Simulation summary

At the AM05 level, B4C (space group Cm) shows a cell volume per atom of 7 Å^3/atom.
At the GGA-PBEsol level, MnP-type NiSi shows a cell volume per atom of 12 Å^3/atom. In experiments on it, the volume is 12.15 Å³/atom (diffraction).
At the optB88-vdW level, Ba2InSbSe5 (space group Cmc2_1) shows a cell volume per atom of 30 Å^3/atom. As measured, it has a volume of 29.56 Å³/atom (153 K, diffraction).
According to vdW-DF2, face-centered cubic Pb has a cell volume per atom of 36 Å^3/atom. As measured, it has a volume of 30.32 Å³/atom (diffraction).
At the GGA-PBE level, hexagonal perovskite Ba5O15Ta4 shows a cell volume per atom of 15 Å^3/atom. Measurements on it find a volume of 14.29 Å³/atom (298 K, diffraction).
According to BLYP, Ni2Mo3O8 (space group P63mc) has a cell volume per atom of 11 Å^3/atom.
According to revPBE+D3, zircon-type O4PTm has a cell volume per atom of 12 Å^3/atom. As measured, it has a volume of 11.62 Å³/atom (diffraction).
At the BEEF-vdW level, TaCl3 (space group C2/m) shows a cell volume per atom of 25 Å^3/atom. In the lab, TaCl3 (Fd-3m) shows a volume of 41.17 Å³/atom (diffraction).